- LuBaB$_{2}$O$_{6}$ in R-3: r2SCAN meta-GGA density of electronic states g(E) within roughly 0.2 eV on either side of the Fermi level 0.777 states/eV per atom, shear modulus (VRH average) 29.92 GPa, modulus of elasticity (Hill average) 79.70 GPa, elastic stiffness coefficient c$_{11}$ 165.6 GPa, elastic stiffness coefficient c$_{12}$ 60.17 GPa, elastic stiffness coefficient c$_{13}$ 60.49 GPa
- Ag5Ge in C2/m: r2SCAN+SOC density of electronic states g(E) within roughly 0.2 eV on either side of the Fermi level 0.287 states/eV per atom
- IrTi$_{2}$ in I4/mcm, cell parameters taken from Zr$_{2}$Ir: AM05 density of electronic states g(E) within roughly 0.2 eV on either side of the Fermi level 1.339 states/eV per atom
- BaMgAg in P4/nmm: DFT-LDA (remark: doubtful: the average over energy may be far from the value at the Fermi level itself, and can even change the other way) density of electronic states g(E) within roughly 0.2 eV on either side of the Fermi level 0.809 states/eV per atom
- B1 zirconium mononitride, (110)-plane biaxial strain: +1.6%, cell clamped out of plane: r2SCAN+SOC density of electronic states g(E) within roughly 0.2 eV on either side of the Fermi level 0.334 states/eV per atom, mean Fermi velocity ⟨v$_{F}$⟩ 10.07 10⁵ m/s, direction-averaged Drude plasma frequency 8.623 eV, ρ × λ (directional average) 6.923 10⁻¹⁶ Ω m²; vs expt.: ZrN (Fm-3m): plasma energy 7.66 eV (film, 295 K, Drude-Lorentz fit to published optical spectra)
- Pt$_{3}$Mg$_{2}$Si in R-3m, cell parameters taken from Mg$_{2}$Ni$_{3}$Si: DFT (PBEsol) density of electronic states g(E) within roughly 0.2 eV on either side of the Fermi level 0.252 states/eV per atom
- Ga$_{3}$AlCo$_{4}$Y$_{2}$ in Amm2, cell parameters taken from Y$_{2}$Rh$_{4}$AlGa$_{3}$: r2SCAN+rVV10 density of electronic states g(E) within roughly 0.2 eV on either side of the Fermi level 0.552 states/eV per atom
- RuZr$_{3}$ in Immm: r2SCAN+SOC density of electronic states g(E) within roughly 0.2 eV on either side of the Fermi level 0.923 states/eV per atom, mean Fermi velocity ⟨v$_{F}$⟩ 3.381 10⁵ m/s